DFT results

PtSeS in P3m1
functional: r2SCAN+D4
cell volume per atom: 20.1 Å³/atom

Tl2(SeO3)3 in P21/c
functional: r2SCAN+rVV10
hole polaron level depth (ε_pol − E_VBM): 1.94 eV
hole self-trapping energy: 0.54 eV
STH level depth on oxygen: 1.94 eV

Cu13Ge2(001) surface in P-1, slab: large
functional: DFT (r2SCAN)
r²SCAN adsorption energy of F: -0.58 eV

SbO(PO4) in C2/c
functional: hybrid DFT (HSE06)
cell volume per atom: 12.5 Å³/atom
expt.: volume = 12.35 Å³/atom (diffraction)

CaLa2SnN in P4/mmm
functional: r2SCAN+rVV10
ΔEf: -1.18 eV per atom

Fe3Ir(110) surface in Fm-3m
functional: DFT (r2SCAN)
surface energy σ: 2.53 J m-2

Ni2BeSi in Fm-3m, compare: mixture
functional: BEEF-vdW
BEEF-vdW formation energy: -0.487 eV per atom
Bayesian error estimate for the energy of formation (BEEF-vdW): 0.130 eV per atom
ensemble spread of the energy of decomposition into competing phases: 28 meV/atom
fraction of the ensemble in which it is lower in energy than the mixture of competing phases: 84 %

Cd4ZnS5(101) surface in I-4m2
functional: r2SCAN+rVV10
surface energy σ: 0.67 J m-2

yttrium diselenide in C2/m
functional: DFT (r2SCAN)
ΔEf: -1.81 eV per atom

CaCu7P8N16 in I-4
functional: B3LYP
ΔEf: -0.14 eV per atom

Fe3Co4Ga in P4/mmm, (100) surface
functional: DFT (r2SCAN)
surface energy σ: 2.50 J m-2

LaAg3Au in P21/m
functional: DFT (r2SCAN)
cell volume per atom: 21.5 Å³/atom

Al48Ge11SiO96 in C2/m
functional: DFT (r2SCAN)
ΔEf: -2.98 eV per atom

Y2Si in Pnma
functional: DFT (r2SCAN)
highest magnetic moment on any atom: 0.39 Bohr magnetons
μ0M: 0.28 T
unsigned degree of spin polarisation at EF: 6 %
FM stabilisation energy against the most favourable competing order: 35 meV per magnetic atom

MnPt4Zn3 in I4/mmm
functional: DFT (r2SCAN)
cell volume per atom: 14.3 Å³/atom

Gd3As2Te in P-3m1
functional: r2SCAN+rVV10
bulk elastic modulus: 75 GPa